DFT results

According to LDA, Hf₃NbSe₈ (space group C2/m) has a density of 7.673 g/cm³, a mean distance to the nearest neighbour of 2.567 Å, a lattice constant a of 13.09 Å, a lattice constant b of 7.216 Å, a lattice constant c of 5.775 Å and a β of the conventional cell of 90.22 °. According to GFN1-xTB (tight binding), ordered In₀.₆Ga₀.₄P (space group R3m) has a volume of 24.6 Å³/atom. According to SevenNet-0+D3(BJ) (machine-learned potential), 2H-WSe₂ (applied [11̄00]–[0001] shear of +4.5%) has an energy relative to the unstrained cell of 1.096 meV/atom and a shear stress of 0.345 GPa. According to PET-OMat-S (machine-learned potential), TaAs (space group I41md) (+1.5% biaxial strain in the (110) plane) has a volume of 18.0 Å³/atom. At the PET-MAD-S 1.6+D3(BJ) (machine-learned potential) level, greenockite (CdS) shows a volume of 25.0 Å³/atom. Experiment gives it a volume of 25.12 Å³/atom (diffraction). According to r2SCAN, HfTiVN₃ (space group I4mm) (biaxial ε_∥ = +2.4%, (001) plane) has a volume of 10.5 Å³/atom. At the PBE+D3(BJ) level, ordered WS₀.₇₅Se₁.₂₅ (space group P3m1) (P3m1-ordered, unlike-pair fraction 30%) shows an energy of formation of -0.69 eV/atom. At the PBE level, TiPtSi₂ (space group Pmn2₁) (biaxial ε_∥ = -1%, (100) plane) shows a density of states within about 0.2 eV of the Fermi level of 0.451 states/eV per atom, an energy relative to the unstrained cell of 1.833 meV/atom and a mean in-plane stress, positive in tension of -1.938 GPa. According to PBEsol+U, B-Nb2O5 (space group C2/c) has a volume of 12.0 Å³/atom. Experimentally, it has a volume of 11.91 Å³/atom (diffraction). At the PET-OMat-S+D3(BJ) (machine-learned potential) level, AlB₅As₆ (space group Amm2) (remark: without LO-TO splitting) shows a top optical phonon of 902 cm-1. According to Stillinger-Weber (force field), wurtzite HgTe (space group P6₃mc) (biaxial ε_∥ = +2.4%, (112̄0) plane) (remark: without LO-TO splitting) has a top optical phonon of 167 cm-1. In the lab, HgTe (zinc blende, F-43m) shows a highest zone-centre phonon of 116 cm⁻¹ (film, 1.5 K, resonant Raman scattering). At the SevenNet-0+D3(BJ) (machine-learned potential) level, ordered Sn₀.₅Si₀.₅O₂ (space group P2) shows a volume of 14.8 Å³/atom. According to PBEsol, TaNb₂C₃ (space group R32) (uniaxially strained by +3% along [0001], zero transverse strain) has a density of states within about 0.2 eV of the Fermi level of 0.827 states/eV per atom, an energy relative to the unstrained cell of 22.58 meV/atom and a uniaxial stress, positive in tension of 20.79 GPa. At the LDA level, LiAsO₂ (space group R3̄m) (remark: doubtful) shows a mean electron mass of 0.42 m_e. At the BLYP level, CdZn3O4 (space group Pm) (-3% biaxial strain in the (001) plane) shows a calculated band gap of 0.40 eV. When CdZn3O4 (alloy, P63mc) is measured, the band gap is 2.46 eV (film, near-band-edge luminescence). At the PBE level, a sheet of In₂GaSb₃S₉ (remark: doubtful) shows an ionization energy of 6.02 eV. At the HSE06@PBE level, ordered SnS₀.₅Se₀.₅ (space group Pmn2₁) shows a calculated smallest direct gap of 1.187 eV. At the PET-MAD-S 1.6 (machine-learned potential) level, ordered Hf₀.₂₅Zr₀.₇₅N (space group R3̄m) shows an energy of formation of -1.97 eV/atom. According to PBEsol, ordered Sn₀.₅Ge₀.₅Se (space group R3̄m) has an energy of formation of -0.33 eV/atom. According to r2SCAN+rVV10, ordered GeS₀.₂₅Te₀.₇₅ (space group Pm) (under biaxial strain of +4.5% in the (010) plane, other dimensions fixed) (remark: doubtful) has an energy relative to the unstrained cell of 14.25 meV/atom. According to PET-OMAD-S+D3(BJ) (machine-learned potential), Al2SeS (space group P-6m2) has a lowest optical phonon at the zone centre (negative if imaginary) of -92.03 cm⁻¹. According to rev-vdW-DF2, PbReSe₄ (space group P3m1) (under 0.5 GPa) has a lattice constant a of 3.706 Å, a lattice constant c of 11.82 Å, a density of 8.375 g/cm³, a mean distance to the nearest neighbour of 2.690 Å and a mean distance from the Pb site to its 6 nearest neighbours of 2.816 Å. At the SevenNet-0+D3(BJ) (machine-learned potential) level, Pb₂ZrSnO₆ (space group Cm) shows a lowest optical phonon at the zone centre (negative if imaginary) of -84.51 cm⁻¹. At the PBE level, HfSc₃N₄ (space group Pm3̄m) (-1.5% strain applied along the [001] axis) shows a volume of 11.4 Å³/atom. According to PBEsol, ordered Cd₀.₂₅Hg₀.₅Zn₀.₂₅S (space group Amm2) has a calculated smallest direct gap of 0.275 eV. According to rVV10, Lu₂Ge₂O₅ (space group P3̄m1) (remark: doubtful) has an energy of formation of -2.30 eV/atom. At the PBE level, cubic BaTiO3 (space group Pm-3m) (+2% biaxial strain in the (111) plane) shows a hole mass (harmonic mean over directions) of 1.209 m_e, an energy relative to the unstrained cell of 10.79 meV/atom and a mean in-plane stress, positive in tension of 6.726 GPa. At the vdW-DF-cx level, ilmenite-type LiTaO₃ (space group R3̄) shows a volume of 11.2 Å³/atom. In the lab, LiTaO3 (R3c) shows a volume of 10.56 Å³/atom (diffraction). At the PBE level, MgGeO₃ (space group C2/m) (+0.75% strain applied along the [100] axis) shows a calculated smallest direct gap of 2.794 eV. As measured, unstrained MgGeO3 (Pbca) has an optical gap of 5.68 eV (polycrystal, 295 K, diffuse reflectance). At the PBE level, HfNb₃Se₈ (space group Cmmm) shows a density of states within about 0.4 eV of the Fermi level of 0.569 states/eV per atom. According to LDA, Ge₂SbGaS₅ (space group P3m1) has a volume of 19.4 Å³/atom. According to PET-OMAD-S (machine-learned potential), HfPbSi₄N₈ (space group Pm) has a volume of 12.3 Å³/atom.